In experiments on PbS (halite, Fm-3m), the electron mass is 0.16 m_e (density-of-states). DFT (LDA) gives lead monosulfide (space group Cmcm, No. 63) a mean electron effective mass of 0.20 electron masses.

PET-OMAD-S (machine-learned potential) predicts that Y2ScGaN4 (space group R-3m, No. 166) has a lowest optical phonon at the zone centre (negative if imaginary) of 75.35 cm⁻¹.

PET-MAD-S 1.6 (machine-learned potential) predicts that Sn2Mo2N5F5 (space group Pm, No. 6) ([001], [010] shear strain component = +1.5%) (remark: doubtful: the cells may differ in a second way, such as a distortion that only some of them made, so their differences needn't come from the stated change) has an energy relative to the unstrained cell of -35.84 meV/atom and a shear stress of 0.295 GPa.

In the lab, unstrained KSrCO3F (P-6m2) shows a size of the birefringence of 0.1117 (at 532 nm, refractive indices measured at five wavelengths). DFT-PBEsol predicts that KSrCO3F (space group P-6m2, No. 187) (+3% uniaxial strain parallel to [0001]) has a lowest optical phonon at the zone centre (negative if imaginary) of 71.37 cm⁻¹, a mean electronic relative permittivity of 2.351, a long-wavelength refractive index (mean over directions) of 1.533 and a birefringence (extraordinary less ordinary index) of -0.123.

EAM (force field) predicts that FeCoPtNi (space group Pmmm) (remark: without LO-TO splitting) has a highest zone-center phonon frequency of 278 cm⁻¹.

DFT-r2SCAN gives Ba3SrH6N2Se12 (space group P-6, No. 174) (under 8 GPa pressure) a calculated band gap of 0.00 eV.

DFT-PBE gives Sn6Bi3I2Cl (space group C2/m, No. 12) (under 0.5 GPa pressure) a lattice constant a of 7.965 Å, a lattice constant b of 13.79 Å, a lattice constant c of 7.944 Å, a density of 6.591 g/cm³, a mean distance to the nearest neighbour of 3.189 Å and a mean distance from the Bi site to its 6 nearest neighbours of 3.152 Å.

SevenNet-0 (machine-learned potential) predicts that In2Au2O3S3 (space group C2, No. 5) (-1% (100) biaxial strain) has an energy relative to the unstrained cell of 0.410 meV/atom and a mean in-plane stress, positive in tension of -0.363 GPa.